First-principles data

ZnMnSeTe in R-3m, no. 166, spin-paired calculation | GGA-PBEsol | atomic volume 19.0 Å^3/atom
α-cristobalite silica, P = 4 GPa | SevenNet-l3i5 (machine-learned potential) | atomic volume 12.8 Å^3/atom [lab value: SiO2 (P41212) at ambient pressure: volume 14.36 Å³/atom (301 K, diffraction)]
BaSrZr$_{2}$O$_{6}$ in Imm2, no. 44, -3% biaxial strain in (010), no Poisson relaxation | HSE06@PBE | computed E$_{g}$ 5.63 eV
ScGa$_{2}$Al$_{3}$N$_{6}$ in P3m1, no. 156 | r²SCAN (remark: without LO-TO splitting) | ω$_{max}$(Γ) 830 1/cm
praseodymium phosphide in Fm-3m, no. 225 | LAK | atomic volume 27.0 Å^3/atom [lab value: volume 25.78 Å³/atom (diffraction)]
CdMnO2 in C2/m, +1.6% uniaxial strain along [100] | PBE+U | largest single-site spin moment (m$_{max}$) 4.516 μB
Ba$_{3}$GeSe$_{4}$ in Pm-3m, no. 221 | GGA-PBEsol | computed E$_{g}$ 0.89 eV
cubic calcium zirconate in Pm-3m, no. 221, P = 3 GPa | rigid-ion Morse (force field) (remark: without LO-TO splitting) | ω$_{max}$(Γ) 959 1/cm